First-principles data

PbBr2 (plumbous bromide) in C2/m
functional: r2SCAN+rVV10
atomic volume: 32.3 Å^3/atom
experimental value: PbBr2 (Pnma): volume = 30.32 Å³/atom (diffraction)

Br6 Ge2 Ra1 in R32
functional: r2SCAN+rVV10
atomic volume: 34.2 Å^3/atom